DFT results

| formula | symmetry | case | functional | remark | result | experimental value |
|---|---|---|---|---|---|---|
| beryllium mercury sulfide (BeHg3S4) | I-42m, No. 121 | (100) face, 5.6 Å thick | HSE06 | - | calculated smallest direct gap 2.024 eV | - |
| barium gold bismuth selenide (BaAuBiSe3) | P21/m, No. 11 | - | HSE06 | - | calculated band gap 1.35 eV | - |
| hafnium zirconium titanium nitride (HfZrTiN3) | P-6m2, No. 187 | Sn-on-Hf substitution (site 1 of 2), 1/8 substitution | LDA | - | density of states within about 0.4 eV of the Fermi level 0.316 states/eV per atom | - |
| Li-Mg-Al compound Li3MgAl4 | P-4m2, No. 115 | neutral Al on the Li site (next to 8 Al, 2 Li and 2 Mg), supercell size: 32 atoms, reference: pure elements | r2SCAN | - | defect formation energy 0.99 eV | - |
| Sr2SnO4 (strontium orthostannate) | P42/ncm, No. 138 | P-on-Sn substitution, 1/4 substitution | HSE06 | - | calculated widest gap near the Fermi level 2.729 eV; calculated gap between filled and empty levels 0.000 eV | undoped Sr2SnO4 (Cmce): optical gap = 4.6 eV (roughly, at an unstated temperature, by optical absorption) |
| Ba6Al3InO12 | Amm2 | - | MACE-MPA-0 (machine-learned potential) | - | energy of formation -2.71 eV per atom | - |
| niobium tungsten molybdenum sulfide (NbW2MoS8) | Pmm2, No. 25 | neutral S on the W site (site 1 of 2), 24-atom host supercell | r2SCAN+D3(BJ) | - | mean outward shift of the defect site's first shell of neighbours 0.044 Å; largest shift of a host atom 0.071 Å | - |
| Zn2SnSiP4 | C2, No. 5 | - | vdW-DF-cx | - | calculated band gap 1.28 eV | - |
| Ca-Zn-Bi compound CaZn2Bi2 | P-3m1, No. 164 | (10-11) face, 3.5 Å thick | vdW-DF3-opt1 | - | electron affinity 3.88 eV | - |
| tantalum niobium silicide (TaNb2Si6) | C222, No. 21 | - | PET-OMAD-S (machine-learned potential) | - | energy of formation -0.63 eV per atom | - |
| AlSiCN | P3m1, No. 156 | - | MACE-MPA-0+D3(BJ) (machine-learned potential) | - | volume 10.4 Å³ per atom | - |
| calcium lanthanum chromium oxide (CaLa2CrO6) | R-3, No. 148 | vanadium-on-Cr substitution, 1/4 substitution | r2SCAN | - | lattice constant a 5.806 Å; lattice constant c 13.57 Å; mean distance from the doped site to its 6 nearest neighbours 1.882 Å; change in volume per atom 0.631 % | - |
| Ta-Co compound TaCo2 | Fd-3m, No. 227 | Re-on-Co substitution, 1/16 substitution | PBEsol | - | density of states within about 0.4 eV of the Fermi level 1.365 states/eV per atom; spin polarisation near the Fermi level -7.28 %; largest spin moment on one atom 0.353 μB | - |
| magnesium hafnium zirconium nitride (Mg2HfZr3N6) | C2/m, No. 12 | - | SevenNet-0 (machine-learned potential) | - | energy of formation -1.49 eV per atom | - |
| cadmium gallium bismuth telluride (CdGaBiTe) | Cm, No. 8 | - | PBEsol | - | density of states within about 0.4 eV of the Fermi level 0.069 states/eV per atom; shear modulus (Hill average) 17.76 GPa; Young's modulus (Hill average) 46.56 GPa; Poisson's ratio (Hill average) 0.311; longitudinal speed of sound in a polycrystal 3.144 km/s; transverse speed of sound in a polycrystal 1.647 km/s | - |
| CrTi3TaC5 | R3m | Hf substituting for Ti (site 3 of 3), 1 in 12 | r2SCAN+rVV10 | doubtful: it includes the strain energy of another functional's geometry | substitution energy 0.12 eV | - |